First-principles data

Formula & Space group & System & Method & Remark & Volume [Å³ per atom] & measured \\
\hline
ordered TaSi1.5Ge2.5 & R3m & - & r2SCAN meta-GGA & - & 22.6 & - \\
MoWTiTa & F-43m & - & MS2 & - & 16.0 & - \\
CuAuY & I4mm & - & optB88-vdW & - & 19.3 & - \\
ordered Fe2As0.5P0.5 & Imma & - & r2SCAN meta-GGA & not the ground state & 12.4 & - \\
CuCaO2 & P4/mmm & -1% uniaxial strain parallel to [100] & SevenNet-0 (machine-learned potential) & - & 12.0 & - \\
ScNaSe2 & R-3m & - & mBEEF & - & 23.1 & - \\
ZnTeO4 & P2/c & - & r2SCAN+D3(BJ)-ATM+SOC & - & 11.1 & - \\
AlCsSi & P-6m2 & - & PET-OMAD-S (machine-learned potential) & - & 31.7 & - \\
La4Ga3Si5 & Cm & - & PET-OMat-S (machine-learned potential) & - & 22.4 & - \\
NiPdAu2In8 & I4/mmm & - & DFT (PBEsol) & - & 21.7 & - \\
chalcopyrite AgInS2 & I-42d & - & DFT (PBEsol) & - & 23.9 & volume = 24.16 Å³/atom (diffraction) \\
InSi5 & P4/mmm & - & PET-OMAD-S (machine-learned potential) & - & 16.5 & - \\